{"formula": "SnGe6Si", "sg": "P3m1", "case": "at 0.5 GPa", "xc": "r2SCAN", "remark": "without LO-TO splitting", "ω_max(Γ) [cm⁻¹]": 370}
{"formula": "SrMg2P2", "sg": "P-3m1", "case": "+0.8% uniaxial strain along [0001]", "xc": "TASK", "calculated direct band gap [eV]": 3.322}
{"formula": "orthorhombic Cu1 Nb1 Ni6", "sg": "No. 65", "case": "2 GPa", "xc": "r²SCAN+SOC", "N(E) within ~0.2 eV of E_F [states/eV per atom]": 1.023}
{"formula": "CrFeCoSn", "sg": "F-43m", "xc": "PBEsol+DMFT", "largest paramagnetic-state d-shell local moment at long times [μ_B]": 3.300, "largest unscreened (instantaneous) d-shell local moment [μ_B]": 3.601}
{"formula": "hexagonal P1 Pt1 Sc1", "sg": "No. 187", "xc": "r2SCAN", "N(E) within ~0.2 eV of E_F [states/eV per atom]": 0.384, "Fermi-surface average of v_F [10⁵ m/s]": 5.396}
{"formula": "hexagonal C1 Cu3", "sg": "No. 182", "xc": "SG4", "remark": "without LO-TO splitting", "ω_max(Γ) [cm⁻¹]": 640}
{"formula": "tetragonal Al1 Cu2 Mo3", "sg": "No. 123", "xc": "r2SCAN", "V/N [Å3/atom]": 14.1}
{"formula": "Al5P2AsN2", "sg": "I-4m2", "xc": "r²SCAN+D4", "V/N [Å3/atom]": 15.9}
{"formula": "orthorhombic Ca1 O6 Pb2 Pt1", "sg": "No. 65", "case": "uniaxial strain ε = +3% along [100]", "xc": "LAK", "remark": "doubtful: the average over energy may be far from the value at the Fermi level itself, and can even change the other way", "N(E) within ~0.2 eV of E_F [states/eV per atom]": 0.156}
{"formula": "MgSiO3 post-perovskite", "sg": "No. 63", "case": "+1.12% shear deformation between [010] and [100]", "xc": "r2SCAN", "remark": "without LO-TO splitting", "ω_max(Γ) [cm⁻¹]": 829, "observed": "unstrained MgSiO3 (R-3): highest zone-centre phonon = 802 cm⁻¹ (powder, 293 K, Raman spectroscopy)"}
{"formula": "tetragonal Co1 P1 Pd1", "sg": "No. 129", "xc": "N12", "lowest optical phonon frequency at Γ (imaginary shown as negative) [cm⁻¹]": 106.1}
{"formula": "triclinic Br1 Cu2 I5 Te1", "sg": "No. 1", "xc": "r²SCAN+D3(BJ)", "V/N [Å3/atom]": 34.1}